First-principles data

[r2SCAN meta-GGA] cubic K2SiH6: volume = 13.0 Å³ per atom
[r2SCAN meta-GGA] Nb4As3 (Cmcm): volume = 17.5 Å³ per atom [measured: volume 17.33 Å³/atom (diffraction)]
[r2SCAN meta-GGA] InAs: volume = 28.5 Å³ per atom [measured: volume 27.79 Å³/atom (diffraction)]
[r2SCAN meta-GGA] LaYSc2O6 (Pmc21): volume = 12.8 Å³ per atom
[r2SCAN meta-GGA] Na3NbO4 (I-43m): volume = 12.1 Å³ per atom [measured: Na3NbO4 (C2/m): volume 12.16 Å³/atom (20 K, diffraction)]
[r²SCAN+rVV10] LiBiSe2 (R-3m): volume = 23.9 Å³ per atom
[r²SCAN+rVV10] CuSi2N3 (Cmc21): volume = 10.5 Å³ per atom
[r²SCAN+rVV10] Sc2Te2Se (R-3m): volume = 27.5 Å³ per atom
[DFT (PBEsol)] Lu2FeCoC2 (Pmmm): volume = 13.9 Å³ per atom
[r²SCAN+U] BaNiInO4 (P2/m): volume = 18.3 Å³ per atom
[r²SCAN+rVV10] Cu6InP3 (P3m1): volume = 15.0 Å³ per atom
[r2SCAN meta-GGA] Sr2N3H (I41md): volume = 14.7 Å³ per atom